iron(II) bromide (FeBr$_2$) (P$\bar{3}$m1); PBE; lattice constant a: 3.731 Å; lattice constant c: 7.192 Å; vs experiment: a = 3.74, c = 6.171 Å (hexagonal)
cesium manganese bromide (CsMnBr$_3$) (P6$_3$/mmc); optB86b-vdW; bulk modulus: 18 GPa
PbCu$_2$O$_2$ (C2/c); B3LYP; formation energy: -0.88 eV/atom
zinc tungstate (ZnWO$_4$) (P2/c); vdW-DF3-opt2; elastic constant C33: 282 GPa; elastic constant C44: 67.0 GPa; elastic constant C66: 27.4 GPa
FeSb2O4 (P42/mbc); optB88-vdW; formation energy: -1.35 eV/atom
hexagonal tungsten carbide (P$\bar{6}$m2); PBE0; isotropic shear modulus: 326 GPa; isotropic Young's modulus: 780 GPa; isotropic Poisson's ratio: 0.197; elastic constant C11: 794 GPa; elastic constant C12: 254 GPa; elastic constant C13: 176 GPa; vs experiment: shear modulus 262 GPa (298 K), Young's modulus 720 GPa (hexagonal), Poisson's ratio 0.22 (298 K), C11 720 GPa (single crystal), C12 254 GPa (single crystal), C13 267 GPa (single crystal)
D022 TaAl3 (I4/mmm); HSE06; volume: 15.7 Å³/atom; vs experiment: volume 15.75 Å³/atom (293 K, diffraction)
Th$_3$Si$_2$ (P4/mbm); RPBE; volume: 26.0 Å³/atom; vs experiment: volume 25.50 Å³/atom (diffraction)
IrS2 (Pnma), on the r2SCAN structure; DD-r2SCANH with spin-orbit coupling; computed band gap: 0.94 eV; vs experiment: optical gap 0.9 eV (orthorhombic, polycrystal, p-type)
CeRh$_3$ (Pm$\bar{3}$m); r2SCAN; volume: 16.4 Å³/atom; vs experiment: volume 16.28 Å³/atom (diffraction)
CsCl-type LaAg (Pm$\bar{3}$m); vdW-DF-cx; isotropic shear modulus: 15.6 GPa; isotropic Young's modulus: 43.1 GPa; isotropic Poisson's ratio: 0.378; elastic constant C11: 69.3 GPa; elastic constant C12: 53.6 GPa; elastic constant C13: 53.6 GPa; vs experiment: C11 60.3 GPa (270 K, elastic constant measurement), C12 43.2 GPa (270 K, elastic constant measurement)
Na2Ti3O7 (P21/m); PBE0 (remark: without LO-TO splitting); highest zone-center phonon frequency: 936 cm-1
CsCu$_2$I$_3$ (Cmcm); vdW-DF-cx; computed least direct gap: 1.89 eV
PbFCl-type strontium fluorochloride; revPBE; isotropic shear modulus: 18.9 GPa; isotropic Young's modulus: 49.0 GPa; isotropic Poisson's ratio: 0.295; elastic constant C11: 71.4 GPa; elastic constant C12: 21.4 GPa; elastic constant C13: 31.0 GPa; vs experiment: C11 93.8 GPa (ultrasonic and Brillouin scattering), C12 29.6 GPa (ultrasonic and Brillouin scattering)
Tl$_3$AsS$_4$ fangite, cell and ions relaxed in r2SCAN+rVV10; G₀W₀@HSE06; computed band gap: 2.75 eV; vs experiment: band gap 1.8 eV
columbite-type calcium metaniobate; r2SCAN; formation energy: -3.14 eV/atom; vs experiment: formation enthalpy -2675.2 kJ/mol (298 K)